HSE06 hybrid DFT gives BN (F-43m) (under uniaxial strain of +3.6% in the [001] direction) a calculated smallest direct gap of 10.27 eV, an energy relative to the unstrained cell of 18.05 meV/atom and a uniaxial stress, positive in tension of 27.83 GPa. Experiment gives BN (hexagonal layered, P63/mmc) a smallest direct gap of 6.36 eV (film, 300 K, photocurrent excitation spectroscopy).
B3LYP gives TlTeH (P-1) (ε_biax = -0.8% in the (100) plane) (remark: doubtful) a calculated smallest direct gap of 1.036 eV.
SCAN+rVV10 predicts that B7N4P3 (I-4m2) has a calculated smallest direct gap of 1.061 eV.
r2SCANh+SOC gives Al2Te5 (Cmc2_1) (ε_biax = -1% in the (001) plane) a calculated smallest direct gap of 1.704 eV.